First-principles data

Compound & Space group & Case & Functional & Remark & Volume [Å³ per atom] & measured \\
\hline
ordered Zn0.5Hg0.5Te & #156 & - & SevenNet-l3i5 (machine-learned potential) & - & 33.2 & - \\
O3-LiMoO2 & - & at 2 GPa & DFT (PBEsol) & - & 8.7 & - \\
tin dioxide (SnO2) & #12 & - & DFT (r2SCAN) & - & 12.8 & SnO2 (P42/mnm): volume = 11.91 Å³/atom (diffraction) \\
beta-Ga2O3 & C2/m & - & MACE-MPA-0 (machine-learned potential) & - & 10.9 & volume = 10.44 Å³/atom (273 K, diffraction) \\
TaNbAsP & #7 & - & PET-OMAD-S (machine-learned potential) & - & 16.3 & - \\
KBC & #187 & - & PBEsol+D3(BJ) & - & 11.1 & - \\
Hf2ZrCN2 & #69 & - & DFT (r2SCAN) & - & 12.1 & - \\
Ti3Pt2Si & P4/mmm & - & DFT-LDA & - & 14.3 & - \\
Cs2HgSe & Fm-3m & - & PET-MAD-S 1.6 (machine-learned potential) & - & 40.4 & - \\
intermetallic Sc2Pd3Sn2 & #160 & - & DFT (PBEsol) & - & 18.8 & - \\
tungsten niobium silicide WNbSi & #59 & - & SCAN & - & 15.6 & - \\
MoRu5Al4 & P4/mmm & - & PET-MAD-S 1.6 (machine-learned potential) & - & 13.6 & - \\
copper iron selenide (CuFeSe2) & #115 & - & rVV10 & not the ground state & 20.6 & CuFeSe2 (P-42c): volume = 21.12 Å³/atom (diffraction) \\
Al3BN2P2 & #8 & - & DFT (PBEsol) & - & 13.1 & - \\
barium osmium bismuth oxide Ba2OsBiO6 & #148 & at 6 GPa & HISS & not the ground state & 14.6 & - \\
intermetallic HfFe5 & #216 & +2.4% uniaxial strain along [110] & DFT (r2SCAN) & - & 13.5 & - \\
Mg3Nb2O8 & R-3m & - & OFR2 & - & 11.8 & - \\
SrBiS2Cl & #12 & - & AM05 & - & 29.1 & - \\
LiBSiO4 & #82 & - & DFT (PBEsol) & - & 9.5 & volume = 9.29 Å³/atom (diffraction) \\
CdTlF6 & P-1 & - & BEEF-vdW & - & 16.9 & - \\
B2 rhodium aluminide & - & -2% biaxial strain in the (110) plane & HSE03 & - & 12.8 & - \\
intermetallic TaAu5 & #12 & at 9 GPa & DFT-LDA & - & 16.1 & - \\
Zn2SnSiAs4 & #121 & at 1 GPa & hybrid DFT (HSE06) & - & 23.1 & - \\
rhodium phosphide Rh3P2 & #115 & - & DFT (PBEsol) & - & 13.6 & - \\
NbTaW2Si2 & Fmm2 & - & AM05 & - & 15.0 & - \\
Fe3MoAl2 & P3m1 & - & MACE-MPA-0 (machine-learned potential) & - & 12.9 & - \\
RbKLiRhH6 & #156 & - & DFT (r2SCAN) & - & 14.5 & - \\
scheelite-type calcium molybdate & #88 & +1% biaxial strain in the (110) plane & vdW-DF-C09 & - & 12.8 & unstrained CaMoO4 (I41/a): volume = 12.99 Å³/atom (298 K, diffraction) \\
L12 MnPt3 & #221 & - & DFT (r2SCAN) & - & 14.9 & volume = 14.80 Å³/atom (diffraction) \\
AgAuN4Te2 & #2 & -0.75% uniaxial strain along [010] & HSE06+D3 & - & 28.0 & - \\
zircon-type hafnium silicate & - & +1.5% uniaxial strain along [001] & PBEsol+SOC & - & 10.8 & unstrained HfSiO4 (I41/amd): volume = 10.73 Å³/atom (diffraction) \\
PbSiCSn & #160 & - & DFT (PBEsol) & - & 21.6 & - \\